Q: What does GFN1-xTB (tight binding) give for a neutral vacancy on the C sublattice in orthorhombic Si3C (Imm2) (40-atom host supercell)?
A: The D(E) averaged from about 0.4 eV below to about 0.4 eV above EF is 0.140 states/eV per atom.

Task: estimate the PBE+D3(BJ) result for rhombohedral Y2GeI2 (R-3m) (remark: doubtful: the gap is so narrow that the bands may be crossed or inverted).
Answer: calculated direct band gap 0.457 eV

Task: estimate the r2SCAN result for alpha-silver gallium oxide(11-20) (4.5 Å slab).
Answer: surface energy per unit area 1.19 J m⁻²

Q: What does LDA give for tetragonal TaNb2C3(001) (I4/mmm) (6.7 Å slab)?
A: The work function is 3.76 eV.

Task: estimate the r2SCAN result for P substituting for Ge in Si2CGe (P3m1) (1 in 9).
Answer: D(E) averaged from about 0.4 eV below to about 0.4 eV above EF 0.188 states/eV per atom

Task: estimate the HSE06@PBE result for orthorhombic ordered InTe0.5S0.5(110) (Pmn2_1) (7.8 Å slab).
Answer: calculated bandgap 1.28 eV

Task: estimate the PBE result for Cl at the O position (4-fold site) in orthorhombic SRO (Imma) (with 8.33% chlorine).
Answer: D(E) averaged from about 0.4 eV below to about 0.4 eV above EF 0.560 states/eV per atom, spin polarization ratio near the Fermi energy -22.77 %, net spin magnetization integrated over the cell 5.66 μB and largest on-site spin moment 1.284 μB

Q: What does r2SCAN give for cubic ordered Al0.75In0.25N (P-43m)?
A: The mass density is 4.518 g cm⁻³, the mean nearest-neighbour distance is 1.938 angstrom, the a is 4.523 angstrom, the average distance d_avg from Al to the 4 nearest atoms is 1.913 angstrom and the average distance d_avg from In to the 4 nearest atoms is 2.110 angstrom.

Q: What does r2SCAN+rVV10 give for a two-dimensional (2D) nanosheet of rhombohedral GeBi2Te4 (R3m) (number of layers: 2) (remark: doubtful: the gap is so narrow that the bands may be crossed or inverted)?
A: The calculated direct band gap is 0.173 eV.
Measurements on bulk GeBi2Te4 (R-3m) find a band gap of 0.2 eV.

Task: estimate the revPBE result for a neutral Cu interstitial in Ba2HfO4 (I4/mmm) (35-atom cell).
Answer: net spin magnetization integrated over the cell 1 μB and largest on-site spin moment 0.333 μB

Task: estimate the PBE result for monoclinic CoIrNi2Si4 (P2_1/m).
Answer: average distance d_avg from Ir to the 10 nearest atoms 2.570 angstrom

Q: What does MACE-MPA-0+D3(BJ) (machine-learned potential) give for orthorhombic Ti2N2O (Cmc2_1)?
A: The average volume per atom is 16.0 Å³ per atom.

Task: estimate the PBE result for the (100) surface of Ni2GeSi (P21) (4.5 Å film).
Answer: work function 4.55 eV

Task: estimate the PBEsol result for orthorhombic-I hafnium oxide.
Answer: formation enthalpy -3.62 eV/atom
In the lab, HfO2 (phase not stated) shows a formation enthalpy of -271 kcal/mol (298 K).

Task: estimate the RPBE result for orthorhombic ordered NbAs0.5P0.5(010) (Imm2) (3.4 Å slab) (remark: doubtful: the gap is so narrow that the bands may be crossed or inverted).
Answer: calculated bandgap 0.07 eV

Q: What does PBE give for Sb at the Mg position in orthorhombic MgGaAlO4 (Imma) (on 1 of 4 sublattice sites)?
A: The ΔE_sub is 7.05 eV.

Task: estimate the r2SCAN result for 1T-tantalum diselenide ((0001) biaxial strain, ε∥ = -3%).
Answer: D(E) averaged from about 0.4 eV below to about 0.4 eV above EF 0.416 states/eV per atom

Task: estimate the HSE06@PBE result for W2Mo2Se5Te3 (P3m1).
Answer: calculated largest gap near EF 0.812 eV and calculated energy gap between occupied and unoccupied states 0.812 eV

Task: estimate the Stillinger-Weber (force field) result for a sheet of W3TeSe5 (remark: doubtful: the cell and its end members may not have kept one structure).
Answer: mixing enthalpy ΔH_mix with respect to WTe2 and WSe2 in the same 2D structure 12.70 meV/atom

Task: estimate the SevenNet-0 (machine-learned potential) result for a neutral vacancy on the Al sublattice (site 1 of 3) in rhombohedral TiAl3O6 (R3) (40 atoms per supercell, pure elements as reference).
Answer: formation energy 0.43 eV

Q: What does PBE+D3 give for orthorhombic In4Ga4As3P5 (Amm2) (remark: doubtful: it includes the strain energy of another functional's geometry)?
A: The formation enthalpy is -0.31 eV/atom.

Task: estimate the PBE+D3(BJ) result for CuPt-ordered In0.5Ga0.5Sb(11-20) (R3m) (11.4 Å slab).
Answer: electron affinity 4.07 eV

Q: What does r2SCAN give for a neutral Ni vacancy in Ni2ZnGe (Fm-3m) (32-atom cell)?
A: The average outward relaxation of the first-neighbor shell around the defect is -0.073 angstrom and the largest host-atom relaxation distance is 0.137 angstrom.

Task: estimate the PBE result for the (10-10) surface of CoAl2 (P-3m1) (9.5 Å film).
Answer: net magnetization 0.43 μB per atom